Calculations on Ga1 In1 P1 Sb1 in P3m1 with GGA-PBE yield a density of states within about 0.2 eV of the Fermi energy of 0.154 states/eV per atom and a Fermi-surface average of v<sub>F</sub> of 3.346 10⁵ m/s.
Calculations on Al2AsSb in R3m with SevenNet-l3i5 (machine-learned potential) yield an elastic stiffness coefficient c<sub>44</sub> of 20.91 GPa.
With HSE06@PBE, we obtain for a sheet of As2S3 (-1% uniaxial strain in its plane, at right angles to a shortest lattice vector) an electron affinity (EA) of 3.1 eV.
With r2SCAN meta-GGA, we obtain for InGa2AlSb4 in R3m a theoretical E<sub>g</sub> of 0.0 eV.
Calculations on B1 YN with r2SCAN meta-GGA yield a mean atomic volume of 15 Å³/atom. In the lab, YN (Fm-3m) shows a volume of 14.65 Å³/atom (diffraction).
Calculations on Ga4SeS3 in P3m1 with r2SCAN+D3(BJ) yield a theoretical E<sub>g</sub> of 1.7 eV.
Calculations on Al3 Ir1 Ru4 Ti2 in P4mm (ε<sub>biax</sub> = -2.4% in the (001) plane) with GGA-PBEsol yield an ε<sub>⊥</sub> (normal to the (001) plane) of 1.935 %.
Calculations on H1 Li2 N1 in R3m with GGA-PBE yield a ΔH<sub>f</sub> of -0.4 eV/atom. When H1 Li2 N1 (cubic) is measured, the formation enthalpy is -221 kJ/mol (298 K).
Calculations on As1 In4 P2 Sb1 in Pm with HSEsol (remark: doubtful: the step to a band edge, which was taken from another method's bands, may not hold here) yield a theoretical E<sub>g</sub> of 0.0 eV.
With HSE06 hybrid DFT, we obtain for Cd1 Mg1 O6 Sn2 in R3 (ε<sub>biax</sub> = +1.2% in the (11-20) plane) a theoretical E<sub>g</sub> of 3.1 eV.
Calculations on NaAgClBr in R3m (+3% biaxial strain in the (0001) plane) with MACE-MPA-0 (machine-learned potential) yield an energy difference ΔE with respect to the unstrained lattice of 4.944 meV/atom and an average of the two in-plane principal stresses (tension taken as positive) of 1.038 GPa.
Calculations on Ca1 Hg1 Pb1 Se3 in P-6 with HSE06 hybrid DFT yield a theoretical minimum direct band gap of 1.065 eV.